First-principles data

Compound  Space group  System  Theory  Remark  Result  lab value
Ce2RuBiO6  P4/mmm  -  PBEsol  doubtful  D(E) averaged from about 0.2 eV below to about 0.2 eV above EF 2.138 states/eV per atom; degree of spin polarisation around EF 92.19 %; maximum local spin moment 1.052 μB  -
ThCu2H2  P6/mmm  -  PBEsol  -  D(E) averaged from about 0.2 eV below to about 0.2 eV above EF 0.507 states/eV per atom  -
Hf2NO  R-3m  -  PBEsol  -  D(E) averaged from about 0.2 eV below to about 0.2 eV above EF 0.398 states/eV per atom; average band velocity magnitude at EF 7.034 10⁵ m/s  -
face-centered cubic Pd  -  -  PBE  -  D(E) averaged from about 0.2 eV below to about 0.2 eV above EF 2.099 states/eV per atom; average band velocity magnitude at EF 2.945 10⁵ m/s  -
IrRh2  P-3m1  -0.8% (0001) biaxial strain  optB88-vdW  -  D(E) averaged from about 0.2 eV below to about 0.2 eV above EF 1.224 states/eV per atom  -
AgInSn  P3m1  -  LDA  -  D(E) averaged from about 0.2 eV below to about 0.2 eV above EF 0.411 states/eV per atom; average band velocity magnitude at EF 10.02 10⁵ m/s  -
GePbCSn  R3m  -  LDA  -  D(E) averaged from about 0.2 eV below to about 0.2 eV above EF 0.212 states/eV per atom; average band velocity magnitude at EF 4.997 10⁵ m/s  -
InB2Sb3  Fmm2  -  LDA  doubtful  D(E) averaged from about 0.2 eV below to about 0.2 eV above EF 0.360 states/eV per atom  -
Ag4CuAl5  P-6m2  -  LDA (VWN)  -  D(E) averaged from about 0.2 eV below to about 0.2 eV above EF 0.239 states/eV per atom  -
CaPd2Si2  I4/mmm  -  PBE  -  D(E) averaged from about 0.2 eV below to about 0.2 eV above EF 0.554 states/eV per atom; Drude ħω_p (rms average over x, y and z) 5.153 eV; ħω_p,ab 5.033 eV; c-axis Drude plasma frequency 5.385 eV; orientationally averaged ρλ figure of merit 11.13 10⁻¹⁶ Ω m²; product of resistivity and electron mean free path in the ab plane 10.85 10⁻¹⁶ Ω m²  -
PdCu5  C2/m  +1.6% (010) biaxial strain  PBE  -  D(E) averaged from about 0.2 eV below to about 0.2 eV above EF 0.329 states/eV per atom; E(ε) − E(0) 4.322 meV per atom; average in-plane stress (σxx + σyy)/2 (tensile > 0) 3.494 GPa  -
SrHfP2  R-3m  pressure: 0.5 GPa  revPBE  -  D(E) averaged from about 0.2 eV below to about 0.2 eV above EF 0.133 states/eV per atom  -
WVN2  P3m1  +3.6% [1-100]/[11-20] shear strain  revPBE  -  D(E) averaged from about 0.2 eV below to about 0.2 eV above EF 0.868 states/eV per atom; E(ε) − E(0) 3.574 meV per atom; shear stress τ 2.667 GPa  -
ZrPtSi4  Amm2  -  r2SCAN  -  D(E) averaged from about 0.2 eV below to about 0.2 eV above EF 0.431 states/eV per atom  -
rock-salt ZnTe  -  -  LDA  -  D(E) averaged from about 0.2 eV below to about 0.2 eV above EF 0.488 states/eV per atom; average band velocity magnitude at EF 6.917 10⁵ m/s; polycrystalline shear modulus in the Voigt-Reuss-Hill approximation 27.16 GPa; Hill-averaged Young's modulus 72.07 GPa; energy difference ΔE with respect to the zincblende phase 255.6 meV per atom; νH 0.327  ZnTe (F-43m): shear modulus = 23.5 GPa, Young's modulus = 61 GPa (literature aggregate value), Poisson's ratio = 0.3 (isotropic average of measured elastic constants)
CuPt-ordered GaAs0.5Sb0.5  R3m  +3% [0001] uniaxial strain, lateral dimensions fixed  PBEsol  doubtful  D(E) averaged from about 0.2 eV below to about 0.2 eV above EF 0.030 states/eV per atom  -
TaNbS5  I4mm  pressure: 3 GPa  r2SCAN  -  D(E) averaged from about 0.2 eV below to about 0.2 eV above EF 0.383 states/eV per atom  -
WVO4  Cmmm  +1.2% [100] uniaxial strain  WC  -  D(E) averaged from about 0.2 eV below to about 0.2 eV above EF 0.501 states/eV per atom; degree of spin polarisation around EF 26.78 %; maximum local spin moment 1.429 μB; E(ε) − E(0) 2.530 meV per atom; uniaxial stress (+ tensile, − compressive) 6.385 GPa  -
theta-TaN  P-6m2  +3.6% uniaxial strain along [0001], other dimensions held  PBE  -  D(E) averaged from about 0.2 eV below to about 0.2 eV above EF 0.034 states/eV per atom; E(ε) − E(0) 33.08 meV per atom; uniaxial stress (+ tensile, − compressive) 25.97 GPa  -
B2 CoAl  -  -  AM05  -  D(E) averaged from about 0.2 eV below to about 0.2 eV above EF 0.407 states/eV per atom; polycrystalline shear modulus in the Voigt-Reuss-Hill approximation 122.0 GPa; Hill-averaged Young's modulus 303.0 GPa; second-order elastic constant C11 307.0 GPa; second-order elastic constant C12 139.8 GPa; second-order elastic constant C44 157.2 GPa  Young's modulus = 294 GPa (B2)
NiAuSi4  P4/mmm  pressure: 6 GPa  PBEsol  doubtful  D(E) averaged from about 0.2 eV below to about 0.2 eV above EF 0.360 states/eV per atom  -
RhCu2Al6  C2/m  -1% uniaxial strain along [100]  PBE  doubtful  D(E) averaged from about 0.2 eV below to about 0.2 eV above EF 0.300 states/eV per atom  -
RhCuAl  P3m1  at 9 GPa  LAK  -  D(E) averaged from about 0.2 eV below to about 0.2 eV above EF 0.429 states/eV per atom; average band velocity magnitude at EF 5.983 10⁵ m/s  -
TaNbCN  P4/mmm  +2.4% (100) biaxial strain  LAK  -  D(E) averaged from about 0.2 eV below to about 0.2 eV above EF 0.384 states/eV per atom; average band velocity magnitude at EF 8.656 10⁵ m/s  -